Formula & Space group & Case & Functional & Remark & Result & measured \\
\hline
MgIn₂ & P6̄2m & - & DFT (PBEsol) & - & volume 24 Å³/atom & - \\
Sc2CoSiGe & C2/m & (010) surface, 3.9 Å film & GAM & - & density of states within about 0.2 eV of the Fermi level 0.920 states/eV per atom & - \\
Ga4Si2SeS & I-4 & - & DFT (PBEsol) & - & bulk modulus 66 GPa & - \\
TaMoN₂ & P3̄m1 & - & DFT (PBEsol) & - & lattice constant a 2.867 Å; lattice constant c 5.741 Å; density 12.39 g/cm³; mean distance to the nearest neighbour 2.186 Å; shortest distance between two atoms 2.181 Å & - \\
Ba5Ta4O15 & P-3m1 & - & evGW0@r²SCAN & - & computed widest gap near the Fermi level 5.038 eV; computed gap between filled and empty levels 5.038 eV & band gap 3.9 eV (layered perovskite type, powder) \\
CaGa₃Al (100) surface & I4mm & 10.8 Å thick & DFT (r2SCAN) & - & mean distance to the nearest neighbour 2.708 Å; distance between the film's outermost nuclei 8.972 Å; shortest distance between two atoms 2.484 Å & - \\
LaRhGeO (100) surface & P4/nmm & 4.1 Å thick & PBEsol+DMFT & - & largest lasting moment of a d shell in the paramagnet 0.025 μB; largest instantaneous moment of a d shell 1.153 μB & - \\
nickel monosilicide & Pmmn & Mo(Ni) center, 1-in-16 replacement & OFR2 & - & density of states within about 0.4 eV of the Fermi level 0.258 states/eV per atom & - \\
ordered Hf₀.₅Ti₁.₅CN & P4/mmm & Sn(Ti) center (next to 4 C and 2 N), 1-in-12 replacement & DFT (r2SCAN) & - & density of states within about 0.4 eV of the Fermi level 0.287 states/eV per atom & - \\
CsMnInCl₆ (112̄0) surface & P312 & 9.8 Å thick & hybrid DFT (HSE06) & - & magnetic moment 0.6 μB/atom & - \\
orthorhombic palladium monogermanide (110) surface & - & 6.1 Å thick & DFT (r2SCAN) & - & mean distance to the nearest neighbour 2.420 Å; distance between the film's outermost nuclei 5.557 Å; shortest distance between two atoms 2.362 Å & - \\
TiRh5 & Cmmm & - & PET-OMAD-S (machine-learned potential) & - & formation energy -0.4 eV/atom & - \\
NaAlSe₂ & C2/m & V(Al)⁰ center, supercell of 32 atoms & DFT (PBEsol) & - & net spin moment of the cell 1 μB; largest spin moment on one atom 0.218 μB & - \\
ordered Mg₀.₅Zn₀.₅S (010) surface & Pnma & 7.3 Å thick & DFT (r2SCAN) & doubtful: the cells may differ in a second way, such as a distortion that only some of them made, so their differences needn't come from the stated change & ionization potential 6.4 eV & - \\
β-As2Te3 & - & Br substituting for As, 1 in 14 & r²SCAN+D3(BJ) & - & substitution energy 0.8 eV & - \\
Y₅Ru₄Ni & P4/mmm & - & r²SCAN+rVV10 & - & formation energy -0.3 eV/atom & - \\
PtHg & P4/mmm & (110) surface, 16.8 Å film & DFT (r2SCAN) & - & mean distance to the nearest neighbour 2.840 Å; distance between the film's outermost nuclei 15.39 Å; shortest distance between two atoms 2.732 Å & - \\
MgCoGa2 & P21/c & - & DFT (r2SCAN) & - & volume 15 Å³/atom & - \\
MgY₂HfO₆ & P2₁/c & V(Y)⁰ center, supercell of 40 atoms & DFT (r2SCAN) & - & mean outward shift of the defect site's first shell of neighbours 0.250 Å; largest shift of a host atom 0.358 Å & - \\
SnGe4SiN8 & F-43m & neutral N vacancy (next to 3 Ge and 1 Sn), 28-atom cell, from the pure elements & hybrid DFT (HSE06) & doubtful: it includes the strain energy of another functional's geometry & formation energy 2.2 eV & - \\
Si₂CGe & Pmm2 & - & DFT (r2SCAN) & - & lattice constant a 3.473 Å; lattice constant b 3.475 Å; lattice constant c 15.00 Å & - \\
rhombohedral Al4C3 & R-3m & Bi substituting for Al (site 1 of 2), 1 in 28 & optB88-vdW & - & computed widest gap near the Fermi level 1.297 eV; computed gap between filled and empty levels 0.000 eV & undoped Al4C3 (R-3m): band gap 2.3 eV (single crystal, optical absorption) \\
Mo4N3 & Imm2 & O substituting for N (site 2 of 2), 16.7% O & DFT (r2SCAN) & - & density of states within about 0.4 eV of the Fermi level 0.408 states/eV per atom & - \\
Cu₂Bi₂O₂SSe & P4mm & 2D slab, layer count 3 & DFT (LDA) & doubtful & work function 6.2 eV & - \\
W₂MoGe₃Si₃ (110) surface & I4mm & 4.6 Å thick & PET-OMAD-S (machine-learned potential) & - & surface energy 1.9 J/m2 & - \\
Hf4Zr2C3O2 & C2 & - & SCAN+rVV10 & doubtful: it includes the strain energy of another functional's geometry & formation energy -1.7 eV/atom & - \\
face-centered cubic metallic silver (311) surface & - & 7.3 Å thick & DFT (LDA) & - & work function 4.7 eV & Ag (Fm-3m): work function 4.7 eV (clean surface) \\
FePtPdNi & I-4m2 & (100) surface, 5.7 Å film & DFT (PBEsol) & - & surface energy 2.3 J/m2 & - \\
In₄NP₂As (010) surface & Cm & 6.0 Å thick & hybrid DFT (HSE06) & - & computed band gap 1.3 eV & - \\
Sc₃As₂S (101̄0) surface & P3̄m1 & 9.8 Å thick & r²SCAN+D3(BJ) & - & work function 3.9 eV & - \\
trinickel aluminide (001) surface & Pmmn & 4.3 Å thick & DFT (PBEsol) & - & work function 4.9 eV & - \\
Fr₄TlBr₅ (110) surface & I4 & 16.0 Å thick & LAK & - & ionization potential 5.2 eV & - \\